First-principles data

| Formula | Symmetry | Case | Theory | Result | expt. |
|---|---|---|---|---|---|
| LiMoOsIn | No. 216 | - | HSE06 hybrid DFT | Poisson's ratio (Hill) 0.381; speed of sound (longitudinal, polycrystalline) 4.797 km/s; speed of sound (shear waves, polycrystal) 2.106 km/s; Debye temperature from elastic constants 286.9 K | - |
| NaYRuH6 | No. 216 | - | HSE06 hybrid DFT | Poisson's ratio (Hill) 0.218; speed of sound (longitudinal, polycrystalline) 5.672 km/s; speed of sound (shear waves, polycrystal) 3.405 km/s; Debye temperature from elastic constants 530.6 K | - |
| MnFeCoSn | No. 47 | - | DFT (PBEsol) | Poisson's ratio (Hill) 0.318; speed of sound (longitudinal, polycrystalline) 5.315 km/s; speed of sound (shear waves, polycrystal) 2.747 km/s; Debye temperature from elastic constants 387.9 K | - |
| YHfZr2 | No. 65 | - | DFT (PBEsol) | Poisson's ratio (Hill) 0.308; speed of sound (longitudinal, polycrystalline) 4.030 km/s; speed of sound (shear waves, polycrystal) 2.122 km/s; Debye temperature from elastic constants 246.4 K | - |
| Zr3AlC | No. 221 | - | HSE06 hybrid DFT | Poisson's ratio (Hill) 0.243; speed of sound (longitudinal, polycrystalline) 6.878 km/s; speed of sound (shear waves, polycrystal) 4.008 km/s; Debye temperature from elastic constants 502.8 K | - |
| Y3InN | Pm-3m | - | BEEF-vdW | Poisson's ratio (Hill) 0.201; speed of sound (longitudinal, polycrystalline) 5.423 km/s; speed of sound (shear waves, polycrystal) 3.316 km/s; Debye temperature from elastic constants 386.2 K | - |
| Cs2MgCdBr6 | No. 225 | - | DFT (PBEsol) | Poisson's ratio (Hill) 0.276; speed of sound (longitudinal, polycrystalline) 3.264 km/s; speed of sound (shear waves, polycrystal) 1.814 km/s; Debye temperature from elastic constants 190.2 K | - |
| OsInO4 | No. 14 | - | DFT (PBEsol) | Poisson's ratio (Hill) 0.325; speed of sound (longitudinal, polycrystalline) 5.869 km/s; speed of sound (shear waves, polycrystal) 2.990 km/s; Debye temperature from elastic constants 439.1 K | - |
| Mg3GaN | Pm-3m | - | DFT-LDA | Poisson's ratio (Hill) 0.207; speed of sound (longitudinal, polycrystalline) 6.778 km/s; speed of sound (shear waves, polycrystal) 4.120 km/s; Debye temperature from elastic constants 546.5 K | - |
| TaCu | No. 63 | - | DFT (PBEsol) | Poisson's ratio (Hill) 0.361; speed of sound (longitudinal, polycrystalline) 4.411 km/s; speed of sound (shear waves, polycrystal) 2.058 km/s; Debye temperature from elastic constants 282.5 K | - |
| AlSc2In | Pmmm | - | DFT (PBEsol) | Poisson's ratio (Hill) 0.258; speed of sound (longitudinal, polycrystalline) 5.371 km/s; speed of sound (shear waves, polycrystal) 3.068 km/s; Debye temperature from elastic constants 372.6 K | - |
| IrGe | No. 198 | - | HISS | Poisson's ratio (Hill) 0.380; speed of sound (longitudinal, polycrystalline) 4.702 km/s; speed of sound (shear waves, polycrystal) 2.071 km/s; Debye temperature from elastic constants 288.1 K | IrGe (Pnma): Debye temperature 160 K (polycrystal, calorimetric, T^3 term of normal-state low-temperature heat capacity) |
| SrInF6 | Fm-3m | - | DFT (PBEsol) | Poisson's ratio (Hill) 0.373 | - |
| LiNbOsSn | F-43m | - | DFT-LDA | Poisson's ratio (Hill) 0.312; speed of sound (longitudinal, polycrystalline) 5.232 km/s; speed of sound (shear waves, polycrystal) 2.735 km/s; Debye temperature from elastic constants 365.8 K | - |
| MgAgPdAu | No. 47 | - | DFT (PBEsol) | Poisson's ratio (Hill) 0.322; speed of sound (longitudinal, polycrystalline) 4.227 km/s; speed of sound (shear waves, polycrystal) 2.166 km/s; Debye temperature from elastic constants 286.6 K | - |
| Nb3CrC4 | No. 221 | - | DFT (PBEsol) | Poisson's ratio (Hill) 0.229; speed of sound (longitudinal, polycrystalline) 8.765 km/s; speed of sound (shear waves, polycrystal) 5.195 km/s; Debye temperature from elastic constants 780.9 K | - |
| barium yttrium oxide | No. 227 | - | BEEF-vdW | Poisson's ratio (Hill) 0.351; speed of sound (longitudinal, polycrystalline) 5.397 km/s; speed of sound (shear waves, polycrystal) 2.585 km/s; Debye temperature from elastic constants 329.8 K | - |
| NbCr3C4 | No. 221 | - | DFT (PBEsol) | Poisson's ratio (Hill) 0.256; speed of sound (longitudinal, polycrystalline) 8.124 km/s; speed of sound (shear waves, polycrystal) 4.650 km/s; Debye temperature from elastic constants 735.2 K | - |
| IrCu2Al | No. 10 | - | DFT (PBEsol) | Poisson's ratio (Hill) 0.333; speed of sound (longitudinal, polycrystalline) 5.152 km/s; speed of sound (shear waves, polycrystal) 2.578 km/s; Debye temperature from elastic constants 369.1 K | - |
| clausthalite (lead selenide) | - | - | DFT (PBEsol) | Poisson's ratio (Hill) 0.264; speed of sound (longitudinal, polycrystalline) 3.352 km/s; speed of sound (shear waves, polycrystal) 1.899 km/s; Debye temperature from elastic constants 206.1 K | Poisson's ratio 0.291 (isotropic average of measured elastic constants), longitudinal speed of sound 3220 m/s (NaCl type), transverse speed of sound 1750 m/s, or 1.75 km/s (300 K, ultrasonic pulse-echo), Debye temperature 153 K (rock salt, ceramic, calorimetric, low-temperature heat capacity) |
| TaNiCu4 | No. 216 | - | DFT (PBEsol) | Poisson's ratio (Hill) 0.315; speed of sound (longitudinal, polycrystalline) 5.295 km/s; speed of sound (shear waves, polycrystal) 2.752 km/s; Debye temperature from elastic constants 398.8 K | - |
| B2 ScAg | - | - | PET-OMAD-S (machine-learned potential) | Poisson's ratio (Hill) 0.333; speed of sound (longitudinal, polycrystalline) 4.421 km/s; speed of sound (shear waves, polycrystal) 2.213 km/s; Debye temperature from elastic constants 275.4 K | - |
| BaScZn2Ge2 | No. 164 | - | DFT (PBEsol) | Poisson's ratio (Hill) 0.240; speed of sound (longitudinal, polycrystalline) 4.329 km/s; speed of sound (shear waves, polycrystal) 2.532 km/s; Debye temperature from elastic constants 301.6 K | - |
| zinc-blende AlAs | F-43m | at 3 GPa | DFT (PBEsol) | Poisson's ratio (Hill) 0.299; speed of sound (longitudinal, polycrystalline) 5.984 km/s; speed of sound (shear waves, polycrystal) 3.205 km/s; Debye temperature from elastic constants 380.0 K | AlAs (F-43m) at ambient pressure: Poisson's ratio 0.27, longitudinal speed of sound 5.7 km/s (approximate, derived from GaAs/AlAs superlattice line frequencies with elastic model, along growth axis, Raman folded acoustic phonons); AlAs (cubic, F-43m) at ambient pressure: Debye temperature 417 K (300 K) |
| MgScIrPt | F-43m | - | DFT (PBEsol) | Poisson's ratio (Hill) 0.401 | - |
| Cs2SrHgCl6 | Fm-3m | - | DFT (PBEsol) | Poisson's ratio (Hill) 0.358; speed of sound (longitudinal, polycrystalline) 3.169 km/s; speed of sound (shear waves, polycrystal) 1.491 km/s; Debye temperature from elastic constants 157.0 K | - |
| HfTi3CN3 | No. 221 | - | DFT (PBEsol) | Poisson's ratio (Hill) 0.213; speed of sound (longitudinal, polycrystalline) 8.502 km/s; speed of sound (shear waves, polycrystal) 5.133 km/s; Debye temperature from elastic constants 783.2 K | - |
| TiIrZnAl | No. 216 | - | rVV10 | Poisson's ratio (Hill) 0.388 | - |
| BaSrZn2SiGe | No. 156 | - | DFT (PBEsol) | Poisson's ratio (Hill) 0.212; speed of sound (longitudinal, polycrystalline) 4.407 km/s; speed of sound (shear waves, polycrystal) 2.664 km/s; Debye temperature from elastic constants 300.6 K | - |
| RaHfO3 | No. 221 | - | DFT-LDA | Poisson's ratio (Hill) 0.243; speed of sound (longitudinal, polycrystalline) 5.663 km/s; speed of sound (shear waves, polycrystal) 3.298 km/s; Debye temperature from elastic constants 448.2 K | - |
| Hf2InGa | No. 38 | - | DFT (PBEsol) | Poisson's ratio (Hill) 0.297; speed of sound (longitudinal, polycrystalline) 4.077 km/s; speed of sound (shear waves, polycrystal) 2.191 km/s; Debye temperature from elastic constants 269.5 K | - |
| Ga2Ge2O7 | No. 227 | - | DFT (PBEsol) | Poisson's ratio (Hill) 0.367; speed of sound (longitudinal, polycrystalline) 7.004 km/s; speed of sound (shear waves, polycrystal) 3.212 km/s; Debye temperature from elastic constants 506.2 K | - |